Simulation summary

crystal	symmetry	case	method	remark	average volume per atom [A^3/atom]	experiment
Hf₂TiFe₄Ge₄	Immm	-	r2SCAN	doubtful	15.1	-
C4H4GaI3N2	P-1	-	PET-MAD-S 1.6+D3(BJ) (machine-learned potential)	-	19.4	volume 19.56 Å³/atom (123 K, diffraction)
Pt8Al	I4/mmm	-	vdW-DF-C09	-	14.9	-
FePd6Sb	P4/mmm	-1.5% biaxial strain in the (001) plane	LDA	-	14.4	-
CSe₂	P4₂/mnm	under an applied pressure of 6 GPa	rev-vdW-DF2	-	21.2	-
Mn₂Co₂Al₇	C2/m	(001)-plane biaxial strain: +1%	MACE-MPA-0 (machine-learned potential)	-	13.6	-
RbTe	P6̄2m	under an applied pressure of 2 GPa	PBEsol	-	40.9	-
LiRhSe₂	P3̄m1	-	PET-OMAD-S (machine-learned potential)	-	17.5	-
Ta5W2	C2/m	-	vdW-DF-cx	-	17.1	-
TaNbAu₈Ag₂	P4/mmm	-	PBEsol	-	16.9	-
MnCo₃Ni₂	Amm2	-	r2SCAN	doubtful	11.2	-
RbKCdO₂	I4mm	(001)-plane biaxial strain: -3%	PBEsol	-	21.7	-
C₂₈H₂₀N₂O₄	C2/c	-	PET-OMat-S+D3(BJ) (machine-learned potential)	-	9.4	volume 9.51 Å³/atom (123 K, diffraction)
Ca₄As₂HBr	R3̄m	-	LDA	-	23.2	-
C10H6Br6N2O2	P-1	-	SevenNet-0+D3(BJ) (machine-learned potential)	doubtful: it relaxed to a cell whose proportions differ from the given one's by over 8%	15.1	-
FePt₃Ni₁₂	P4/mmm	under an applied pressure of 8 GPa	EAM (force field)	-	10.9	-